DFT results

hcp Li (space group No. 194), +2.4% (112̄0) biaxial strain by MEAM (force field) (remark: without LO-TO splitting) => ω_max(Γ) 238 cm^-1
CsLiClI (space group No. 160) by PBE (remark: without LO-TO splitting) => ω_max(Γ) 217 cm^-1
hcp Mg, -3.6% biaxial strain parallel to (112̄0), zero out-of-plane strain by PBEsol (remark: without LO-TO splitting) => ω_max(Γ) 291 cm^-1; vs experiment: unstrained Mg (hcp, P63/mmc): highest zone-centre phonon = 7.23 THz (290 K, Γ3+ mode, from force-constant fit to measured phonon data)
CsLiTa2O6 (space group P4/mmm) by SevenNet-l3i5 (machine-learned potential) (remark: without LO-TO splitting) => ω_max(Γ) 798 cm^-1
ZrBeSi (space group No. 194), +0.75% (101̄0) biaxial strain by CHGNet 0.3.0 (machine-learned potential) (remark: without LO-TO splitting) => ω_max(Γ) 504 cm^-1
EuCa (space group No. 123) by r2SCAN (remark: not the ground state; without LO-TO splitting) => ω_max(Γ) 125 cm^-1
Cs2Sn2Cl3Br3 (space group Pmm2) by PET-MAD-S 1.6+D3(BJ) (machine-learned potential) (remark: without LO-TO splitting) => ω_max(Γ) 212 cm^-1
ScP (space group P63/mmc) by PBEsol (remark: without LO-TO splitting) => ω_max(Γ) 361 cm^-1
In₂Hf₂O₇ (space group No. 12) by LDA (remark: without LO-TO splitting) => ω_max(Γ) 932 cm^-1
WS3 (space group Pm-3m), -2.4% biaxial strain in the (111) plane by r2SCAN (remark: without LO-TO splitting) => ω_max(Γ) 401 cm^-1
GaS, free-standing 2D crystal, uniaxially strained in-plane by +0.5%, normal to a shortest lattice vector by PET-MAD-S 1.6 (machine-learned potential) (remark: without LO-TO splitting) => ω_max(Γ) 367 cm^-1
ordered In₀.₂Al₀.₈Sb (space group No. 160) by PET-OMAD-S (machine-learned potential) (remark: without LO-TO splitting) => ω_max(Γ) 325 cm^-1
LaAgOTe (space group No. 156) by MACE-MPA-0 (machine-learned potential) (remark: without LO-TO splitting) => ω_max(Γ) 324 cm^-1
wurtzite AlSb (space group No. 186), -2.25% strain along the [0001] axis, no transverse cell relaxation by PET-OMat-S (machine-learned potential) (remark: without LO-TO splitting) => ω_max(Γ) 321 cm^-1; vs experiment: unstrained AlSb (F-43m): highest zone-centre phonon = 319 cm⁻¹ (infrared reststrahlen reflectivity)
CuInSe₂ (space group No. 115), -1% (001) biaxial strain by PBEsol+D3 (remark: without LO-TO splitting) => ω_max(Γ) 223 cm^-1; vs experiment: unstrained CuInSe2 (I-42d): highest zone-centre phonon = 212 cm⁻¹ (unpolarised far-infrared reflectivity)
Pb₂MgS₂Se (space group No. 164), +3% biaxial strain parallel to (0001), zero out-of-plane strain by rev-vdW-DF2 (remark: doubtful; without LO-TO splitting) => ω_max(Γ) 322 cm^-1
CdHgBe₂S₄ (space group No. 156), +1.5% uniaxial strain parallel to [0001] by PBEsol (remark: without LO-TO splitting) => ω_max(Γ) 604 cm^-1
HfTi₂TaO₈ (space group No. 6) by MACE-MPA-0 (machine-learned potential) (remark: without LO-TO splitting) => ω_max(Γ) 710 cm^-1
SnNbGe₂ (space group No. 115) by MACE-MPA-0 (machine-learned potential) (remark: without LO-TO splitting) => ω_max(Γ) 203 cm^-1
Ag5CuSn2 (space group Pm) by MACE-MPA-0 (machine-learned potential) (remark: without LO-TO splitting) => ω_max(Γ) 143 cm^-1
InSbS₄ (space group No. 65) by PBE (remark: without LO-TO splitting) => ω_max(Γ) 323 cm^-1
CaHfS₃ (space group No. 156), fixed SrHfS₃ cell by PET-MAD-S 1.6 (machine-learned potential) (remark: without LO-TO splitting) => ω_max(Γ) 320 cm^-1
WAsBr, free-standing 2D crystal, both in-plane lattice constants changed by +1% by BLYP (remark: without LO-TO splitting) => ω_max(Γ) 242 cm^-1
2H-SiC (space group P63mc) by PBE (remark: without LO-TO splitting) => ω_max(Γ) 824 cm^-1; vs experiment: SiC (3-layer polytype, F-43m): highest zone-centre phonon = 795 cm⁻¹ (Raman)